Computed values

formula	symmetry	case	method	remark	result	experiment
HoCo3B2 (holmium cobalt boride)	P6/mmm	-	phonons alone in r²SCAN, at 300 K	-	electronic mean free path ℓ at room temperature calculated with r²SCAN 6.7 nm	-
TaVN2 (tantalum vanadium nitride)	P-6m2	-	DFT-r2SCAN	-	V/N 10 Å³/atom	-
ordered Mg0.5Cd0.5P2	Pc	-	DFT-HSE06	-	calculated VBM–CBM gap 2.1 eV	-
intermetallic BaMg2Bi2(011)	Pnma	-	DFT-r2SCAN	-	IP 3.4 eV	-
Ga2Si2O7	C2/m	-	DFT-r2SCAN	-	ρ 4.47 g cm⁻³; energy above the convex hull of competing phases 60 meV per atom; cohesive energy Ec 5.71 eV atom⁻¹	-
Ra2SiO4	C2/m	-	DD-RSH-CAM with spin-orbit coupling	-	calculated VBM–CBM gap 7.0 eV	-
LaSeS	P21/c	(11-2) surface	DFT-r2SCAN	-	surface energy 0.6 J/m²	-
L12 AgAu3	Pm-3m	-	DFT-r2SCAN	-	shear modulus 23 GPa; modulus of elasticity in tension 66 GPa	-
NaCuO2 (sodium copper oxide)	Cmcm	temperature: 300	r²SCAN+U	-	maximum directional κL at room temperature from the r2SCAN+U phonon Boltzmann transport equation 16.33 W/m-K; κl,avg (300 K, isotopically pure, BTE, r²SCAN+U) 8.25 W/m-K; four-phonon contribution to the total scattering rate of heat-carrying phonons at room temperature (BTE, r2SCAN+U) 15.3 %; mean free path at which the normalized cumulative κph reaches 0.5 at room temperature in r²SCAN+U BTE calculations 9.2 nm; lattice thermal conductivity along the a axis at room temperature from the Boltzmann transport equation with r2SCAN+U 3.65 W/m-K; lattice thermal conductivity along the b axis at room temperature (BTE, r2SCAN+U) 4.57 W/m-K	-
Bi8TiF6 (bismuth titanium fluoride)	P1	(01-1) facet	DFT-r2SCAN	perhaps lowered by a distortion	surface energy 0.1 J/m²	-
CaIrO3-type Al2O3	Cmcm	-	r²SCAN0	-	calculated smallest direct gap 8.18 eV; ρ 4.23 g cm⁻³; energy above the convex hull of competing phases 302 meV per atom	Al2O3 (phase not stated): density = 3.97 g/cm³ (298 K, fiber); Al2O3 (sapphire, R-3c): band gap = 9.25 eV
Cu3HfO4 (copper hafnium oxide)	C2/m	-	DFT-r2SCAN	-	net spin moment 0.0 μB/atom	-
Ta3Ir4In2Sb3 (tantalum iridium indium antimonide)	P-43m	-	r²SCAN+rVV10	-	V/N 20 Å³/atom	-
Cu3Co3S8 (copper cobalt sulfide)	R-3m	-	DFT-r2SCAN	-	calculated VBM–CBM gap 0.0 eV	-
ordered ZnIn0.5Ga0.5AsS	Pm	-	DFT-r2SCAN	-	ρ 4.88 g cm⁻³; energy above the convex hull of competing phases 63 meV per atom; cohesive energy Ec 3.12 eV atom⁻¹	-
Y2Sc2Zr2BeB11(113)	Pm	-	DFT-r2SCAN	-	surface energy 2.2 J/m²	-
SrCaAuSb (strontium calcium gold antimonide)	P4/nmm	(112) facet	DFT-r2SCAN	-	surface energy 0.6 J/m²	-
Y3AgCuAuTe6	P3m1	-	DFT-HSE06	-	calculated VBM–CBM gap 0.9 eV	-
Nb4OsGe3 (niobium osmium germanide)	I4/mcm	-	DFT-r2SCAN	-	net spin moment 0.0 μB/atom	-
TlBiNiMnO6	Pc	-	DFT-r2SCAN	-	ρ 9.23 g cm⁻³; energy above the convex hull of competing phases 34 meV per atom; cohesive energy Ec 4.28 eV atom⁻¹	-
HfMn2Co3Sb3 (hafnium manganese cobalt antimonide)	Imm2	-	DFT-r2SCAN	-	calculated VBM–CBM gap 0.0 eV	-
Sc4C3 (scandium carbide)	I-43d	-	PBEsol, with HSE06's band energies	-	acoustic-phonon share of the inverse hole mobility 1/μh (nearest 5%) 5 %; hole momentum relaxation time 100 fs; mobility of holes along the most favourable axis, computed using full matrix elements 760 cm2/V·s; p-type Seebeck coefficient magnitude predicted by that model for 10¹⁸ carriers/cm³ 350 uV/K; hole density-of-states effective mass (HSE06 bands) 0.45 mₑ; μ(m*_DOS/m0)^(3/2) for holes 230 cm2/V·s	-
Ni2GaO4	Imma	double counting: following, bands: r2scan, kelvin: 600, wavelength: 5000	r²SCAN+DMFT at 600 K with no U on the anions	-	band gap in the paramagnetic state (DMFT optics) 0.0 eV; R(5000 nm) from DMFT 66 %; DMFT absorption coefficient at 5000 nm 12.0 per μm; DMFT optical spectral weight below 0.5 eV relative to band theory 24 %; flat-surface solar absorptivity calculated by DMFT 80 %; T_vis of a 10 nm metal film from DMFT 75 %	-
intermetallic NbZn2(10-12)	P63/mmc	-	DFT-r2SCAN	-	surface energy 2.2 J/m²	-
intermetallic Mo2CuGa2Al3	P-4m2	-	revTPSS	-	ρ 6.94 g cm⁻³; N(EF) 0.11 per eV per atom	-
La3Cu3BiAs3	R3c	-	DFT-HSE06	-	calculated VBM–CBM gap 0.5 eV	-
Hf3SnO8 (hafnium tin oxide)	Immm	-	r²SCAN, averaged at 300 K, over all directions	-	⟨mh*⟩ 1.96 mₑ	-
LiBeSb (lithium beryllium antimonide)	F-43m	(210) facet	r²SCAN+rVV10	-	surface energy 1.1 J/m²	-
Ca3As2O6	P-1	-	DFT-r2SCAN	-	lattice thermal conductivity along the most conductive direction at room temperature (r2SCAN) 2.24 W/m-K	-
CuAlS2 (copper aluminum sulfide)	P21	-	DFT-HSE06	-	V/N 19 Å³/atom	CuAlS2 (I-42d): volume = 18.57 Å³/atom (diffraction)
Mg2CdSb6 (magnesium cadmium antimonide)	I4122	-	DFT-HSE06	-	calculated smallest direct gap 0.68 eV	-
Sr4Ag2HgCd3V6O24	C2/c	-	DFT-r2SCAN	-	bulk modulus K 95 GPa	-